## Sc$_{3}$InYN$_{5}$ (space group R3m)
PBE results
formation energy: -1.39 eV atom⁻¹

## SnZnSSe (space group P4/mmm)
PBEsol results
formation energy: -0.39 eV atom⁻¹

## 6H-ZnS, starting from P63mc structure 2
PBEsol results
formation energy: -0.82 eV atom⁻¹
lab value: ZnS (phase not stated): formation enthalpy = -206 kJ/mol (298 K)

## PbTiO3 (space group R3m)
PBEsol results
formation energy: -2.39 eV atom⁻¹
lab value: PbTiO3 (P4mm): formation enthalpy = -2.468 eV/atom (single crystal, 298 K, Knudsen effusion mass spectrometry with DSC heat capacities)

## Zr$_{2}$TiMoS$_{8}$ (space group P2/m)
LDA results
remark: doubtful: it includes the strain energy of another functional's geometry
formation energy: -1.35 eV atom⁻¹

## ordered Mg$_{0.75}$Zn$_{0.25}$O (space group C2/m), C2/m atomic arrangement with 46% mixed pairs
PBE results
formation energy: -2.38 eV atom⁻¹

## RbPb2AsBr2 (space group P-6m2)
rev-vdW-DF2 results
formation energy: -0.97 eV atom⁻¹

## MnFePtCo (space group Pmmm)
PBE results
formation energy: -0.10 eV atom⁻¹

## BaSrHfZrO6 (space group P42/m)
PBEsol results
formation energy: -3.39 eV atom⁻¹

## In$_{2}$Al$_{2}$SbAs$_{2}$P (space group Pmm2)
PET-OMat-S (machine-learned potential) results
formation energy: -0.28 eV atom⁻¹

## PbSiS2F2 (space group Pmn2_1, no. 31)
rev-vdW-DF2 results
formation energy: -1.50 eV atom⁻¹

## MgZn3Se4 (space group R-3m)
SevenNet-l3i5 (machine-learned potential) results
formation energy: -0.60 eV atom⁻¹

## WC-type NbN (space group P-6m2)
optB88-vdW results
remark: doubtful: it includes the strain energy of another functional's geometry
formation energy: -1.34 eV atom⁻¹
lab value: NbN (phase not stated): formation enthalpy = -59 kcal/mol (298 K)

## YScO$_{3}$ (space group Imma)
PBEsol results
formation energy: -3.60 eV atom⁻¹

## ordered Si$_{2.5}$Ge$_{0.5}$P$_{4}$ (space group Cc)
PET-MAD-S 1.6 (machine-learned potential) results
formation energy: 0.00 eV atom⁻¹

## ordered Ge$_{0.25}$Si$_{0.75}$O$_{2}$ (space group Pmmm)
PBEsol results
formation energy: -2.54 eV atom⁻¹

## Sc$_{5}$Sn$_{3}$ (space group P6$_{3}$/mcm)
PW91 results
formation energy: -0.69 eV atom⁻¹

## Ag$_{2}$PbGeS$_{4}$ (space group Ama2)
PBEsol results
formation energy: -0.32 eV atom⁻¹
lab value: Ag2PbGeS4 (phase not stated): formation enthalpy = -303.6 kJ/mol (298 K, saturated solid solution based on the compound, extrapolated from 240-290 C, EMF)

## SiTi (space group I-4m2)
PBEsol results
formation energy: -0.35 eV atom⁻¹
lab value: SiTi (Pnma): formation enthalpy = -159 kJ/mol

## rock salt AgCl
PBE+D4 results
formation energy: -0.53 eV atom⁻¹
lab value: formation enthalpy = -30.36 kcal/mol, or -0.6583 eV/atom (NaCl type, 298 K)

## Mn$_{2}$O$_{3}$ (space group Ia-3)
PBE results
remark: doubtful: it includes the strain energy of another functional's geometry
formation energy: -1.75 eV atom⁻¹
lab value: formation enthalpy = -959.8 kJ/mol, or -1.9895 eV/atom (298 K, nonstoichiometric compound)

## ordered Hg$_{0.25}$Zn$_{0.75}$Se (space group P3m1)
PBE results
formation energy: -0.56 eV atom⁻¹

## MoReS$_{2}$Se$_{2}$ (space group P3m1)
MACE-MPA-0 (machine-learned potential) results
remark: doubtful: it includes the strain energy of another functional's geometry
formation energy: -0.46 eV atom⁻¹

## GaAl2N3 (space group Cm), Cm order with 50% unlike pairs
MACE-MPA-0 (machine-learned potential) results
formation energy: -1.15 eV atom⁻¹